| Crystal | Space group | Case | experiment | Theory | Remark | Result |
|---|---|---|---|---|---|---|
| CsRbBr2F2 | I4mm | - | - | HSE06 | doubtful | harmonic average of the effective mass of holes over crystal directions 2.588 m₀ |
| Pd₃TeS₅ | Cm, no. 8 | - | - | SCAN+rVV10 | - | N(E) within ~0.4 eV of EF 0.293 states/eV per atom |
| RuIr7 | Fm-3m | - | - | r2SCAN | - | lowest zone-center optical phonon frequency (negative if imaginary) 109.0 cm⁻¹ |
| scandium nickel germanide (Sc₂Ni₂Ge) | Immm, no. 71 | (010)-plane biaxial strain: +2% | - | r2SCAN | without LO-TO splitting | maximum zone-center phonon frequency (no LO-TO splitting) 269 cm⁻¹ |
| GeBi₂Se₄ | R3̄m, no. 166 | P = 1 GPa | - | LDA | without LO-TO splitting | maximum zone-center phonon frequency (no LO-TO splitting) 189 cm⁻¹ |
| sodium yttrium indium chloride (NaYIn₂Cl₆) | R3, no. 146 | - | - | DD-PBE0 | - | calculated energy band gap 5.7 eV |
| strontium lanthanum silicide (SrLaSi₄) | I4̄m2, no. 119 | - | - | PBEsol | - | cell volume per atom 22 Å^3/atom |
| β-cristobalite-type germanium oxide | I4̄2d, no. 122 | - | GeO2 (rutile, P42/mnm): band gap = 4.6 eV (single crystal, spectroscopic ellipsometry) | HSE06 | - | calculated minimum vertical band gap 6.009 eV |
| intermetallic CrFePt₂ | I4̄m2, no. 119 | - | - | PBEsol | - | elastic modulus C12 195.7 GPa; elastic modulus C13 155.2 GPa; elastic modulus C33 322.4 GPa; elastic modulus C44 140.9 GPa; max. atomic spin moment ms 2.721 μB; νH 0.281 |
| LuTl2InCl6 | R3 | on the lattice of ScTl2InCl6 | - | PBEsol | - | lowest zone-center optical phonon frequency (negative if imaginary) 31.56 cm⁻¹; mean electronic dielectric constant ε∞ 3.915; static refractive index n(0) averaged over directions 1.979; birefringence (ne − no) -0.054 |
| intermetallic HfNb₂ | P6̄m2, no. 187 | - | - | HSE06 | - | elastic modulus C13 85.54 GPa; elastic modulus C33 301.9 GPa; elastic modulus C44 7.99 GPa; νH 0.408 |
| intermetallic SrAuSn | P4/nmm, no. 129 | at the lattice parameters of SrRhSn | - | HISS | - | N(E) within ~0.2 eV of EF 0.465 states/eV per atom |
| rubidium gold carbide (RbAuC₂) | P4/mmm, no. 123 | - | - | r2SCAN | - | a-axis lattice constant 4.493 angstrom; c-axis lattice parameter 5.191 angstrom; volumetric mass density 4.856 g/cm³; avg. NN distance rNN 1.923 angstrom; smallest first-neighbour distance of carbon 1.239 angstrom; longest C–neighbour distance in the first coordination sphere 1.239 angstrom |
| zirconium titanium sulfide (ZrTiS₄) | P3̄m1, no. 164 | - | - | r²SCAN+D3(BJ) | - | cell volume per atom 21 Å^3/atom |
| gold bismuth selenide (Au₃BiSe₄) | C2/m, no. 12 | at the lattice parameters of Ag₃BiSe₄ | - | HSE06 | - | calculated energy band gap 0.0 eV |
| LaScO₂S | P4mm, no. 99 | - | - | PBEsol | - | formation energy per atom -3.2 eV per atom |